Calculated properties

PET-MAD-S 1.6 (machine-learned potential) gives BeSnAs2 in R3m a GH of 40.25 GPa, a Young's modulus (Voigt–Reuss–Hill average) of 99.31 GPa, a C11 of 123.0 GPa, a C12 of 33.39 GPa, a C13 of 28.83 GPa and a C33 of 131.4 GPa.
DFT-LDA predicts that a film, in (110) orientation, of GaNi2Zn (~8 Å thick, outermost Ga replaced by Pb) has a calculated bandgap energy of 0.0 eV.
PBE+D3(BJ) gives a NaTl-type LiZn(111) slab in #227 (slab thickness = 10.7 Å) a WF of 2.8 eV.
r2SCAN+rVV10 predicts that Cs3TlSn2Cl12 in P-4m2 has a mean atomic volume of 29 A^3/atom.
When AcClO (P4/nmm) is measured, a = 4.24, c = 7.08 Å (tetragonal) and the density is 7.23 g/cm³ (tetragonal). r2SCAN meta-GGA predicts that AcClO in #129 has an a of 4.258 angstrom, a cell length c of 7.139 angstrom, a mass density of 7.145 g/cm³, a mean distance to the closest neighbouring atom of 2.733 angstrom and an average distance between Cl and its 13 nearest neighbours of 3.400 angstrom.
WC gives Ni2MnAl in P4/mmm a calculated bandgap energy of 0.0 eV.
DFT-LDA predicts that a neutral Ge interstitial in chalcopyrite ZnGeAs2 in I-42d (32-atom cell, from the pure elements) (remark: doubtful: it includes the strain energy of another functional's geometry) has an energy of formation of 2.2 eV.
r2SCAN meta-GGA gives a HgPbS2(11-20) slab in #160 (slab thickness = 8.2 Å) an ionisation energy of 5.4 eV.
DFT (PBE) predicts that GeHf2O8Si in #82 has an a of 4.829 angstrom and a cell length c of 10.60 angstrom.
In experiments on InP (F-43m), the volume is 25.03 Å³/atom (diffraction). GFN1-xTB (tight binding) gives cubic InP in #216 a mean atomic volume of 27 A^3/atom.
PBE+rVV10L gives Cu_{Ni} (site 1 of 2) in CoNi4Si10 in #71 (12.5% Cu-doped) an electronic DOS in a window of about ±0.4 eV centered on the Fermi energy of 0.264 states/eV per atom.
DFT-LDA gives Co_{Pt} in face-centered cubic Pt (1 of 27 replaced) an electronic DOS in a window of about ±0.4 eV centered on the Fermi energy of 1.524 states/eV per atom, a DOS spin polarization near EF of -8.37 %, a cell spin magnetic moment of 3.447 Bohr magnetons and a highest spin magnetic moment among all atomic sites of 2.057 Bohr magnetons.
r2SCAN meta-GGA gives C_{N} (next to 2 Hf and 4 Zr) in Hf3N4Zr in #123 (1 of 16 replaced) an energy of substitution of 1.4 eV.
RPBE gives an antifluorite Li2S(110) slab (slab thickness = 6.0 Å) an E_vac − E_CBM of 1.5 eV.
PBE+D3 gives a neutral N vacancy (next to 1 Ge, 1 Si and 2 Sn) in Sn3GeSi2N8 in Imm2 (28-atom cell, from the pure elements) (remark: doubtful: it includes the strain energy of another functional's geometry) an energy of formation of 1.7 eV.
DFT-LDA gives CSi in #45 a ΔH_mix from the Ia-3 end members Si and C of 3.673 meV/atom.